Within r²SCAN+rVV10, vacancy-ordered double perovskite PtCs₂Cl₆ (Fm3̄m) is found to have a calculated band gap of 2.17 eV. Measurements on it find an optical gap of 2.16 eV (powder).
rhombohedral Y₂GeCl₂ (R3̄m) was studied in HSE06 hybrid DFT, where its calculated band gap equals 0.49 eV.
Within HSE06 hybrid DFT, monoclinic C₁₃H₁₈O₃ (P2₁) is found to have a calculated band gap of 5.44 eV.
Within HSE06 hybrid DFT, triclinic C₆H₄O₂NBr (P1̄) is found to have a calculated band gap of 3.32 eV.
Within r2SCAN meta-GGA, tetragonal NiFeY₂C (P4/mmm) is found to have a calculated band gap of 0.00 eV.
Within HSE06 hybrid DFT, KHg2RhF8 (P2/m) is found to have a calculated band gap of 2.58 eV.
Within HSE06 hybrid DFT, (ClO2)NbF6 (Pmmn) is found to have a calculated band gap of 4.37 eV.
Within HSE06 hybrid DFT, orthorhombic NpNiKS₃ (Cmcm) is found to have a calculated band gap of 1.82 eV.
Within GW (G0W0@r²SCAN), PrCuS2 (P21/c) (remark: 4f levels left out) is found to have a calculated band gap of 1.93 eV.
Si2O3(OH)2 (C2) was studied in HSE06 hybrid DFT, where its calculated band gap equals 7.58 eV.
monoclinic IrScCa₂O₆ (P2₁/c) was studied in HSE06 hybrid DFT, where its calculated band gap equals 0.58 eV.
Within HSE06 hybrid DFT, Ba5Re3O15(NO3) (P63cm) is found to have a calculated band gap of 3.98 eV.